Calculated properties

## NbO2 in I41/amd
SevenNet-l3i5 (machine-learned potential) results
mean atomic volume: 13 Å³ per atom
observed: NbO2 (I41/a): volume = 11.71 Å³/atom (diffraction)

## Mg2SSe in P-4m2
DFT (LDA) results
mean atomic volume: 24 Å³ per atom

## RuCoPdSi6 in Imm2
DFT-PBE results
mean atomic volume: 14 Å³ per atom

## HfZrTi2O8 in C222, +2% uniaxial strain along [010]
PET-OMat-S (machine-learned potential) results
mean atomic volume: 13 Å³ per atom